At the r2SCAN meta-GGA level, the (001) surface of rock salt YAs (Fm-3m) (17.2 Å thick) shows an avg. NN distance rNN of 2.882 angstrom, a film thickness t from the outermost nuclear positions of 14.67 angstrom and a separation of the closest pair of atoms of 2.823 angstrom.
At the PW91 level, a two-dimensional (2D) nanosheet of rhombohedral AsSbSeTe2 (R3m) (2 monolayers) (remark: doubtful) shows an electron affinity χ of 4.13 eV.
According to DFT (PBE), the (110) surface of tetragonal InGaSe2 (P4/mmm) (5.8 Å thick) has an avg. NN distance rNN of 2.763 angstrom, a film thickness t from the outermost nuclear positions of 3.157 angstrom and a separation of the closest pair of atoms of 2.712 angstrom.
At the PBE+D3(BJ) level, monoclinic SrCaSi4 (P2/c) (remark: doubtful: it includes the strain energy of another functional's geometry) shows an energy of mixing ΔE_mix (reference states: SrSi2 and CaSi2, both in space group I41/amd) of 6.791 meV per atom.
At the optB86b-vdW level, Zr_Ti in cubic Ti6Ir7Al16 (Fm-3m) (1 of 6 replaced) shows a density of states within about 0.4 eV of the Fermi energy of 0.470 states/eV per atom.
According to DFT-LDA, In2BAs3 (Cm) has a density of states within about 0.4 eV of the Fermi energy of 0.051 states/eV per atom.
According to DFT (PBEsol), orthorhombic GaAlAsP (I212121) has a calculated width of the largest electronic gap close to EF of 1.270 eV and a calculated energy gap between occupied and unoccupied states of 1.270 eV.
At the DFT-LDA level, the (100) surface of Pb5S4Se (C2/m) (18.5 Å film) shows a valence band maximum below the vacuum level of 4.76 eV.
At the DFT (PBEsol) level, CrB-type NbB (Cmcm) shows an atomic volume of 11.2 Å³ per atom. Experimentally, NbB (Cmcm) has a volume of 11.39 Å³/atom (diffraction).
According to PET-OMAD-S (machine-learned potential), rhombohedral CdHgZn3S5 (R3m) has a ΔHf of -0.63 eV/atom.
According to WC+U, Na2MnCl4 (Pbam) has a net spin moment of 0.71 μB/atom.
At the r2SCAN meta-GGA level, the (110) surface of tetragonal Pb2SSe (P4/mmm) (12.0 Å thick) shows a surface energy of 0.19 J m-2.
At the r2SCAN meta-GGA level, the (11-20) surface of rhombohedral CuZn (R-3m) (7.9 Å thick) shows a calculated band gap Eg of 0.00 eV. As measured, bulk CuZn (Pm-3m) has a band gap of 0 eV (metallic, no gap).
According to MACE-MPA-0 (machine-learned potential), the (100) surface of Ni2GeSi (P21) (9.2 Å film) has a surface energy of 0.72 J m-2.
At the DFT (PBE) level, the (010) surface of monoclinic HfTiO4 (P21/c) (9.5 Å thick) shows a surface energy of 0.83 J m-2.
At the DFT (PBEsol) level, the (110) surface of B2 NiMn (Pm-3m) (10.1 Å film) shows an avg. NN distance rNN of 2.440 angstrom, a film thickness t from the outermost nuclear positions of 8.232 angstrom and a separation of the closest pair of atoms of 2.371 angstrom.